Computed values

Task: estimate the HSEsol result for PdTe$_{2}$ (Pa$\bar{3}$, no. 205) (at a pressure of 1 GPa).
Answer: theoretical band-gap energy 0.0 eV
When PdTe2 (P-3m1) at ambient pressure is measured, the band gap is 0 eV (a metal, no gap).

Q: What does HSE06@PBE give for K2ClBr (R-3m)?
A: The theoretical band-gap energy is 5.8 eV.

Task: estimate the AM05 result for Cd$_{3}$GaN (Pm$\bar{3}$m, no. 221) (at the lattice parameters of Zn$_{3}$GaN).
Answer: density of states N(E) averaged over approximately E$_{F}$ ± 0.2 eV 0.399 states/eV per atom

Task: estimate the PW91 result for monoclinic HfO$_{2}$ (remark: doubtful: it includes the strain energy of another functional's geometry).
Answer: energy relative to the fluorite phase -80.07 meV/atom

Q: What does PBE+D3(BJ) give for Ga$_{2}$SeS (R3m, no. 160)?
A: The cell volume per atom is 23 Å^3/atom.

Task: estimate the GGA-PBE result for 3C-SiC (F-43m).
Answer: energy relative to the P63mc (form 1) phase 0.56 meV/atom

Q: What does SCAN give for Cd$_{3}$Al (P4/mmm, no. 123) (remark: doubtful)?
A: The average Fermi velocity is 13.08 10⁵ m/s.

Q: What does SevenNet-l3i5 (machine-learned potential) give for orthorhombic TiNiSi (Pnma, no. 62) (-0.5% (010) biaxial strain)?
A: The energy difference ΔE with respect to the unstrained lattice is 0.381 meV/atom and the direction-averaged in-plane stress σ$_{ip}$ (positive for tension) is -0.925 GPa.

Q: What does LDA give for Cu6InBi (Pmm2) (+3% biaxial strain in the (001) plane, other dimensions held)?
A: The density of states N(E) averaged over approximately E$_{F}$ ± 0.2 eV is 0.280 states/eV per atom, the energy difference ΔE with respect to the unstrained lattice is 22.58 meV/atom and the direction-averaged in-plane stress σ$_{ip}$ (positive for tension) is 7.856 GPa.

Task: estimate the HSE06@PBE result for Li$_{2}$PbMgP$_{2}$O$_{8}$ (P$\bar{3}$, no. 147) (uniaxial strain ε = -0.8% along [11$\bar{2}$0]).
Answer: theoretical E$_{g}$ (direct) 6.458 eV

Q: What does GGA-PBE give for Zr$_{7}$Nb$_{2}$ (P$\bar{6}$m2, no. 187) (at the lattice parameters of Ti$_{7}$Nb$_{2}$)?
A: The theoretical band-gap energy is 0.0 eV.

Q: What does revPBE give for NbWMo$_{3}$ (Fmm2, no. 42) (+1% (001) biaxial strain) (remark: doubtful)?
A: The energy difference ΔE with respect to the unstrained lattice is 4.062 meV/atom.

Task: estimate the r²SCAN result for TiMoSe2S2 (P-6m2) (on the lattice of WMoSe2S2).
Answer: DOS at the Fermi level 0.186 states/eV per atom

Q: What does AM05 give for MgSnTa$_{2}$O$_{8}$ (Amm2, no. 38)?
A: The theoretical E$_{g}$ (direct) is 2.400 eV.

Task: estimate the PET-MAD-S 1.6 (machine-learned potential) result for SrGeMoO$_{6}$ (P312, no. 149).
Answer: B$_{0}$ 110 GPa

Task: estimate the WC result for GaAlSb$_{2}$ (R3m, no. 160).
Answer: theoretical band-gap energy 0.2 eV

Task: estimate the GGA-PBE result for W$_{2}$NbCN$_{2}$ (P3m1, no. 156).
Answer: E$_{form}$ -0.4 eV per atom

Q: What does GGA-PBE give for BaGe (Cmcm)?
A: The longest center-to-vertex distance in the Ge coordination polyhedron is 2.683 Å.

Q: What does optB88-vdW give for NbSTe (R3m, no. 160)?
A: The cell volume per atom is 24 Å^3/atom.

Task: estimate the GGA-PBE result for La$_{2}$Cl$_{3}$Br$_{3}$ (Pm, no. 6) (applied [010]–[001] shear of +3.6%).
Answer: theoretical band-gap energy 3.2 eV

Task: estimate the GGA-PBEsol result for Hf$_{3}$ZrCN$_{3}$ (Pmm2, no. 25) (-3% (001) biaxial strain).
Answer: density of states N(E) averaged over approximately E$_{F}$ ± 0.2 eV 0.261 states/eV per atom, energy difference ΔE with respect to the unstrained lattice 40.53 meV/atom and direction-averaged in-plane stress σ$_{ip}$ (positive for tension) -19.15 GPa

Task: estimate the PBE+U result for MgZnO$_{2}$ (P$\bar{6}$m2, no. 187) (-1.5% (10$\bar{1}$0) biaxial strain).
Answer: electron effective mass m* 0.26 m₀

Q: What does LDA give for BiGaO$_{2}$Te (I4mm, no. 107)?
A: The density of states N(E) averaged over approximately E$_{F}$ ± 0.2 eV is 0.194 states/eV per atom.

Q: What does PET-OMat-S (machine-learned potential) give for HfWN$_{2}$ (P$\bar{6}$m2, no. 187) (remark: without LO-TO splitting)?
A: The maximum zone-center phonon frequency (no LO-TO splitting) is 546 cm-1.

Task: estimate the r²SCAN result for WP2 (C2/m) (+4.5% shear strain between [010] and [001]).
Answer: density of states N(E) averaged over approximately E$_{F}$ ± 0.2 eV 0.248 states/eV per atom, energy difference ΔE with respect to the unstrained lattice 7.456 meV/atom and shear stress component 3.498 GPa

Q: What does WC give for Sc$_{3}$InN$_{4}$ (Pm$\bar{3}$m, no. 221) (-1.6% (001) biaxial strain)?
A: The theoretical band-gap energy is 0.3 eV.

Q: What does PET-MAD-S 1.6 (machine-learned potential) give for InAuP$_{2}$ (P$\bar{4}$m2, no. 115) (at the lattice parameters of InGaP$_{2}$) (remark: without LO-TO splitting)?
A: The maximum zone-center phonon frequency (no LO-TO splitting) is 298 cm-1.

Q: What does PBEsol+D3(BJ) give for anatase TiO$_{2}$ (-2% (001) biaxial strain)?
A: The static dielectric constant κ is 36.
In experiments on unstrained TiO2 (anatase, I41/amd), the static permittivity is 31 (average over directions).

Task: estimate the mBJ result for InAl3P2As2 (Pmm2) (+3% biaxial strain in the (010) plane).
Answer: theoretical E$_{g}$ (direct) 1.953 eV

Q: What does GGA-PBE give for Ruddlesden-Popper Sr$_{2}$TiO$_{4}$ (I4/mmm, no. 139) (at a pressure of 5 GPa)?
A: The cell volume per atom is 13 Å^3/atom.
Experimentally, Sr2TiO4 (I4/mmm) at ambient pressure has a volume of 13.58 Å³/atom (diffraction).

Task: estimate the GGA-PBEsol result for TiIrO$_{4}$ (Cmmm, no. 65) (+2% strain along [001], no Poisson relaxation).
Answer: density of states N(E) averaged over approximately E$_{F}$ ± 0.2 eV 0.381 states/eV per atom, energy difference ΔE with respect to the unstrained lattice 6.848 meV/atom and uniaxial stress (+ tensile, − compressive) 10.25 GPa

Q: What does rev-vdW-DF2 give for MnPS3 (C2/m) (-4.5% uniaxial strain along [100])?
A: The longest center-to-vertex distance in the P coordination polyhedron is 2.216 Å and the average Poisson strain is 1.001 %.